DFT results

According to PBEsol+D3, Hg2AlIn3Te8 (space group C2) has a calculated Eg of 0.69 eV.
According to DFT-LDA, a P_{Ge} center (site 6 of 6) in SiGe (space group P1, No. 1) (1 out of 24) (remark: doubtful: it includes the strain energy of another functional's geometry) has a substitution energy of 0.17 eV.
At the GGA-PBEsol level, Pt₂CoRh (space group C2/m, No. 12) shows a heat of formation of 0.01 eV per atom.
At the PET-OMAD-S (machine-learned potential) level, the (010) surface of Al3As2Sb (space group Imm2) (12.5 Å film) shows a surface energy per unit area of 0.79 J m⁻².
At the MACE-MPA-0 (machine-learned potential) level, a Cu_{Mg} center (site 2 of 2) in ZrMg₄N₄ (space group P-43m, No. 215) (1 out of 16) shows a substitution energy of 1.00 eV.
At the GGA-PBE level, a Sb_{Zr} center in Zr₂TiHfO₈ (space group C222, No. 21) (1 out of 6) shows a net spin magnetic moment per cell of 1 μ_B and a largest atomic spin magnetic moment of 0.372 μ_B.
At the GGA-PBE level, the (001) surface plane of Ge₄Si (space group C2/m, No. 12) (H-terminated 16.5 Å slab) shows an ionization potential of 4.60 eV.
According to r2SCAN+rVV10, a sheet of Ge2BiSb3Te8 (space group Pm) (2 layers) (remark: doubtful) has an electron affinity (EA) of 4.20 eV.
At the GGA-PBE level, the (110) surface of ScAlN2 (space group P4/mmm) (6.5 Å film) shows a surface energy per unit area of 1.00 J m⁻².
According to DFT-LDA, TiGeSi (space group F222, No. 22) (remark: doubtful: it includes the strain energy of another functional's geometry) has a heat of formation of -0.52 eV per atom.
According to r2SCAN+rVV10, a nanosheet of 3R-niobium disulfide (space group R3m, No. 160) (number of layers: 1) has a work function φ of 6.23 eV.
According to optB88-vdW, ReMo₂S₅Se (space group Cm, No. 8) has an electronic DOS in a window of about ±0.2 eV centered on the Fermi energy of 0.449 states/eV per atom.
At the GGA-PBEsol level, the (110) surface of KF (space group Fm-3m) (5.6 Å film) shows an average nearest-neighbor distance ⟨dNN⟩ of 2.589 angstrom, a film thickness (nucleus to nucleus) of 3.593 angstrom and a minimum nearest-neighbour distance of 2.582 angstrom.
At the rigid-ion Morse (force field) level, GeTiO₄ (space group Cmmm, No. 65) shows a mean atomic volume of 9.9 Å³/atom.
At the GGA-PBEsol level, the (010) surface plane of LiBC₅ (space group Amm2, No. 38) (11.5-Å-thick slab) (remark: doubtful: it includes the strain energy of another functional's geometry) shows a surface energy per unit area of 3.39 J m⁻².
According to MACE-MPA-0 (machine-learned potential), the (100) surface plane of NiRuGe₂ (space group P2₁, No. 4) (14.3-Å-thick slab) has a surface energy per unit area of 1.18 J m⁻².
According to GGA-PBE, a neutral Sn_{Pt} center in Sn₃Pt₂ (space group P6₃/mmc, No. 194) (cell size N_atoms = 30) (remark: doubtful) has an electronic DOS in a window of about ±0.4 eV centered on the Fermi energy of 0.357 states/eV per atom.
According to vdW-DF-cx, Ga substituting for W (next to 3 S and 3 Te) in WMoS3Te (space group P3m1) (1 in 6) (remark: doubtful: it includes the strain energy of another functional's geometry) has a substitution energy of 2.87 eV.
According to GGA-PBE, a neutral V_{Zn} center in zinc indium selenide (space group I-4, No. 82) (biaxial ε∥ = -1% on (001), 35 atoms/cell) (remark: doubtful) has a net spin magnetic moment per cell of 0.232 μ_B and a largest atomic spin magnetic moment of 0.051 μ_B.
At the HSE06@PBE level, a sheet of In2AlGa3Se4S2 (remark: doubtful) shows an ionization potential of 6.22 eV.
When Sc (Fm-3m) is measured, the volume is 23.41 Å³/atom (diffraction). At the MACE-MPA-0 (machine-learned potential) level, scandium (space group Fm-3m, No. 225) shows a mean atomic volume of 24.7 Å³/atom.
In experiments on SiO2 (amorphous), the ionisation energy is 9.4 eV. At the HSE06@PBE level, the (0001) surface plane of α-quartz silica (space group P3₂21, No. 154) (9.1-Å-thick slab) shows an ionization potential of 9.75 eV.
At the PET-OMat-S (machine-learned potential) level, MoGeSi (space group P2₁/m, No. 11) shows a heat of formation of -0.26 eV per atom.
At the DFT-LDA level, SnTiO₄ (space group P2₁/c, No. 14) (remark: doubtful: it includes the strain energy of another functional's geometry) shows a heat of formation of -2.55 eV per atom.